compound; space group; case; theory; remark; result; experimental value
Mg2VS3; P-3m1; -; DFT-HSE06; -; calculated Eg 2.7 eV; -
KHfTa₂N₄; P-3m1; -; DFT-PBEsol; -; "ρ_calc 10.91 g cm⁻³; E_compound − E_competing phases 95 meV/atom; DOS at the Fermi level 0.30 per eV per atom"; -
ZnRh2O4; Fd-3m; (111) surface; DFT-r2SCAN; may be polar; γ_surf 1.8 J/m²; -
K₅In(CN₂)₃ (101) surface; P1; -; r²SCAN+rVV10; -; γ_surf 0.3 J/m²; -
ZrNiSb; Pnma; compare: mixture; DFT (LDA); -; calculated LDA band gap 0.00 eV; -
KBaHfWO₅N; Imm2; -; DFT-r2SCAN; -; "modulus of rigidity 92 GPa; elastic modulus (E) 227 GPa"; -
SrCdB2O5; C2/c; -; PBE0; -; average volume per atom 12 Å3/atom; volume = 11.88 Å³/atom (296 K, diffraction)
Pt₂Al; Pnma; -; DFT-r2SCAN; -; average volume per atom 15 Å3/atom; -
La₄Ir₉B₂; P-3m1; -; r²SCAN+rVV10; -; formation enthalpy -0.8 eV/atom; -
ordered ZrCoGa₁.₅Al₃.₅; Pma2; -; DFT-r2SCAN; -; K0 122 GPa; -
GaAl₂GeSiAs₃ (11-20) surface; R3m; -; DFT-r2SCAN; -; valence band maximum below the vacuum level 5.2 eV; -
AlGeSbO6; P42nm; -; r²SCAN+rVV10; -; average volume per atom 10 Å3/atom; -